Computed values

Task: estimate the HSE06@PBE result for Ga3PAs2 in Imm2.
Answer: theoretical energy band gap 1.72 eV

Task: estimate the HSE06@PBE result for Rb2Au2I5Cl in Cm.
Answer: theoretical energy band gap 1.05 eV

Q: What does RPBE give for RhPt in P4/mmm?
A: The theoretical energy band gap is 0.00 eV.

Task: estimate the DFT (PBEsol) result for Cs2PdI6 in I4/mmm.
Answer: theoretical energy band gap 0.20 eV

Q: What does DFT (PBE) give for zinc blende TaC?
A: The theoretical energy band gap is 0.00 eV.

Task: estimate the DFT (PBEsol) result for TaNbO4 in Pmmm.
Answer: theoretical energy band gap 0.00 eV

Q: What does DFT (PBE) give for a (110) film of Hf2Au (about 9 Å thick)?
A: The theoretical energy band gap is 0.00 eV.

Q: What does HSE06 hybrid DFT give for Bi4S4BrCl3 in Pm?
A: The theoretical energy band gap is 2.54 eV.

Q: What does GW (G0W0@PBE) give for Ga2TeS in Pmn21?
A: The theoretical energy band gap is 1.42 eV.

Q: What does GW (G0W0@PBE) give for cubic CaTiO3 in Pm-3m?
A: The theoretical energy band gap is 3.47 eV.
Measurements on CaTiO3 (perovskite, Pnma) find a band gap of 3.5 eV (approximate).

Q: What does HSE06 hybrid DFT give for a sheet of InS?
A: The theoretical energy band gap is 2.61 eV.

Q: What does DFT (PBE) give for a monoclinic NbTe2(010) slab in C2/m (3.6 Å slab)?
A: The theoretical energy band gap is 0.00 eV.
In the lab, bulk NbTe2 (C2/m) shows a band gap of 0 eV (a metal, no gap).

Q: What does DFT-LDA give for a 2D sheet of NbSnSeS3 in Pm (layer number N = 1)?
A: The theoretical energy band gap is 0.00 eV.

Q: What does PBEsol+D3(BJ) give for wurtzite AlAs in P63mc?
A: The theoretical energy band gap is 1.70 eV.
When AlAs (F-43m) is measured, the band gap is 2.16 eV (298 K).

Q: What does DFT (PBEsol) give for a (100)-oriented film of ThCu2Ge2 (around 8 Å in thickness, indices relative to the ordered structure's axes)?
A: The theoretical energy band gap is 0.00 eV.

Q: What does DFT (PBEsol) give for a TiNbO4(100) slab in I-4m2 (7.9 Å slab)?
A: The theoretical energy band gap is 0.00 eV.

Q: What does HSE06 hybrid DFT give for W2MoSi6 in C222?
A: The theoretical energy band gap is 0.36 eV.

Task: estimate the AM05 result for YAl3O6 in R3.
Answer: theoretical energy band gap 4.92 eV

Task: estimate the HSE06 hybrid DFT result for the (11-20) surface of MgZnO2 in R-3m (4.6 Å film).
Answer: theoretical energy band gap 1.62 eV
When MgZnO2 (alloy, P63mc) is measured, the band gap is 4.5 eV (film).

Task: estimate the DFT-LDA result for Pb2SSe in P4/nmm.
Answer: theoretical energy band gap 0.20 eV
As measured, PbS0.5Se0.5 (alloy, Fm-3m) has a band gap of 0.33 eV (300 K).

Q: What does HSE06@PBE give for the (100) surface of KMgSb in P4/nmm (14.5 Å film)?
A: The theoretical energy band gap is 1.55 eV.

Task: estimate the DFT (PBE) result for Ga3Al2As3Sb2 in I-4m2.
Answer: theoretical energy band gap 0.18 eV

Q: What does DFT (PBEsol) give for a sheet of HfPtS2Se2 in Pm (1 layer)?
A: The theoretical energy band gap is 0.49 eV.

Task: estimate the HSE06@PBE result for an InAlN2(11-20) slab in P3m1 (8.3 Å slab).
Answer: theoretical energy band gap 2.10 eV
When Al0.5In0.5N (alloy, wurtzite, P63mc) is measured, the optical gap is 2.56 eV (film, sputtered on sapphire, degenerate n-type 10^20-10^21 cm-3, Burstein-Moss shifted).